Crystal & Space group & System & Functional & Remark & Result & expt. \\
\hline
potassium aluminum tetrafluoride & I$\bar{4}$m2 & - & GW (G0W0 from PBE) & - & calculated energy band gap 10.73 eV & - \\
Co$_{9}$PtNi$_{2}$ & P4/mmm & (001) biaxial strain, ε = +4.5% & PET-OMat-S (machine-learned potential) & - & elastic strain energy 26.64 meV per atom; half-trace of the in-plane stress tensor (compression negative) 7.756 GPa & - \\
Cu$_{2}$BiSbS$_{4}$ & P2$_{1}$/m & -1.2% uniaxial strain parallel to [010] & PET-OMat-S+D3(BJ) (machine-learned potential) & - & atomic volume 20.6 Å³ per atom & - \\
Mg$_{2}$STe & P3m1 & - & HSE06 & - & calculated lowest direct band-gap energy E$_{dir}$ 2.381 eV & - \\
Cd$_{3}$NiCr$_{8}$O$_{16}$ & Cm & - & r2SCAN & - & largest single-site spin moment (m$_{max}$) 2.880 μ_B & - \\
PtCo$_{3}$SnS$_{2}$ & R$\bar{3}$m & - & PBEsol & - & net magnetization 0.38 μ_B/atom & - \\
β-Si3N4 & P63/m & - & LAK & - & calculated energy band gap 5.41 eV & Si3N4 (amorphous): band gap = 5.0 eV (298 K) \\
β-antimony(III,V) oxide & - & - & PET-OMAD-S+D3(BJ) (machine-learned potential) & without LO-TO splitting & maximum zone-center phonon frequency (no LO-TO splitting) 754 1/cm & - \\
zinc-blende aluminium arsenide & F$\bar{4}$3m & - & PBEsol & doubtful & atomic volume 22.8 Å³ per atom & volume = 22.67 Å³/atom (diffraction) \\
BiMn$_{2}$SbO$_{6}$ & R3 & (0001) biaxial strain, ε = +1.5% & PBEsol & - & largest single-site spin moment (m$_{max}$) 3.663 μ_B; half-trace of the in-plane stress tensor (compression negative) 4.083 GPa & - \\
sulphur & Pbam & - & r2SCAN & - & calculated energy band gap 0.00 eV & S (Fddd): band gap = 2.65 eV (298 K) \\
SnGeSe$_{2}$ & Pmc2$_{1}$ & -1% uniaxial strain parallel to [100] & HSE06@PBE & - & calculated lowest direct band-gap energy E$_{dir}$ 1.275 eV & - \\